{"formula": "K3NaPb8", "sg": "P3m1, No. 156", "xc": "PBE", "average volume per atom [Å³ per atom]": 35.5}
{"formula": "VTiCN", "sg": "P4/mmm, No. 123", "case": "[001] axis strained uniaxially by -1%", "xc": "LDA", "average volume per atom [Å³ per atom]": 8.8}
{"formula": "TiSnTe4", "sg": "P3m1", "xc": "r2SCAN+rVV10", "average volume per atom [Å³ per atom]": 30.5}
{"formula": "Pb4S3Se", "sg": "R-3m, No. 166", "xc": "MACE-MPA-0 (machine-learned potential)", "average volume per atom [Å³ per atom]": 28.0}
{"formula": "LiYCo2F8", "sg": "I422, No. 97", "xc": "PBE+U", "average volume per atom [Å³ per atom]": 12.0}
{"formula": "W6ZnSiSe6", "sg": "P-6, No. 174", "xc": "GFN1-xTB (tight binding)", "average volume per atom [Å³ per atom]": 19.9}
{"formula": "B1 KF", "xc": "PBE+D4", "average volume per atom [Å³ per atom]": 19.5, "measured": "volume 19.11 Å³/atom (diffraction)"}
{"formula": "Fe3C", "sg": "Pnma, No. 62", "case": "(001) plane strained biaxially by -2.4%", "xc": "PBEsol", "average volume per atom [Å³ per atom]": 8.8, "measured": "unstrained Fe3C (Pnma): volume 9.71 Å³/atom (diffraction)"}
{"formula": "W3MoSe8", "sg": "Pmm2, No. 25", "case": "[100] axis strained uniaxially by -1.6%", "xc": "GFN1-xTB (tight binding)", "average volume per atom [Å³ per atom]": 18.8}
{"formula": "SrPbZrTiO6", "sg": "P4mm, No. 99", "case": "[001] axis strained uniaxially by +1.5%", "xc": "PBEsol", "average volume per atom [Å³ per atom]": 13.3}
{"formula": "zinc-blende SiSn", "xc": "SevenNet-0 (machine-learned potential)", "average volume per atom [Å³ per atom]": 27.7}
{"formula": "Sn2SbVO6", "sg": "Amm2, No. 38", "xc": "r2SCAN", "average volume per atom [Å³ per atom]": 16.9}
{"formula": "W4NS", "sg": "I-4m2", "xc": "PBEsol", "average volume per atom [Å³ per atom]": 13.6}
{"formula": "Sr2PtTeO6", "sg": "I4/m, No. 87", "case": "at 6 gigapascals", "xc": "PBEsol", "average volume per atom [Å³ per atom]": 13.3}
{"formula": "PtSTe", "sg": "Cm", "xc": "PBE", "average volume per atom [Å³ per atom]": 22.8}
{"formula": "Ge2Si9C", "sg": "P3m1, No. 156", "xc": "SevenNet-0 (machine-learned potential)", "average volume per atom [Å³ per atom]": 19.3}
{"formula": "NbCr3C4", "sg": "Pmmm", "xc": "PET-OMat-S (machine-learned potential)", "average volume per atom [Å³ per atom]": 9.4}
{"formula": "Sn2S3Se", "sg": "P3m1, No. 156", "case": "(11-20) plane strained biaxially by -1.5%", "xc": "PET-OMat-S+D3(BJ) (machine-learned potential)", "average volume per atom [Å³ per atom]": 22.9}
{"formula": "Si6CGe5", "sg": "P3m1, No. 156", "case": "(0001) plane strained biaxially by +1.5%", "xc": "GFN1-xTB (tight binding)", "average volume per atom [Å³ per atom]": 21.4}
{"formula": "SiC", "sg": "R-3m, No. 166", "xc": "LDA", "average volume per atom [Å³ per atom]": 10.7, "measured": "SiC (R3m): volume 10.33 Å³/atom (diffraction)"}
{"formula": "β-Sn3N4", "sg": "P63/m", "xc": "PBE", "average volume per atom [Å³ per atom]": 17.4}
{"formula": "Ga4AlAs5", "sg": "I-4, No. 82", "case": "(001) plane strained biaxially by -1.6%", "xc": "PET-OMat-S (machine-learned potential)", "average volume per atom [Å³ per atom]": 23.3}
{"formula": "Ag3Cl2Br", "sg": "I4/mmm", "xc": "PBEsol", "average volume per atom [Å³ per atom]": 21.1}
{"formula": "HfVAlC", "sg": "P3m1, No. 156", "case": "P3m1 chemical order, 50% hetero-pairs", "xc": "PBE", "average volume per atom [Å³ per atom]": 14.3}
{"formula": "PbAl2ZrO6", "sg": "P4/mmm", "case": "at 16 GPa", "xc": "PET-OMAD-S (machine-learned potential)", "average volume per atom [Å³ per atom]": 9.5}
{"formula": "Sr2ZrTiO6", "sg": "Pmm2, No. 25", "xc": "PBEsol", "average volume per atom [Å³ per atom]": 13.1}
{"formula": "Cs2TaNbO6", "sg": "Pmm2, No. 25", "xc": "PBE", "average volume per atom [Å³ per atom]": 18.5}
{"formula": "HfTiO4", "sg": "I-4m2, No. 119", "case": "at 15 gigapascals", "xc": "PET-OMAD-S+D3(BJ) (machine-learned potential)", "average volume per atom [Å³ per atom]": 11.5}
{"formula": "Al2GaP3", "sg": "P3m1, No. 156", "xc": "SevenNet-l3i5 (machine-learned potential)", "average volume per atom [Å³ per atom]": 20.8}
{"formula": "TaC", "sg": "P6_3/mmc, No. 194", "case": "wurtzite input cell", "xc": "PBE", "average volume per atom [Å³ per atom]": 13.2, "measured": "TaC (Fm-3m): volume 11.04 Å³/atom (diffraction)"}
{"formula": "HfW2VSi4", "sg": "Pm", "xc": "PET-OMat-S (machine-learned potential)", "average volume per atom [Å³ per atom]": 14.8}
{"formula": "Li5PS4Cl2", "sg": "Amm2, No. 38", "xc": "rev-vdW-DF2", "average volume per atom [Å³ per atom]": 18.5}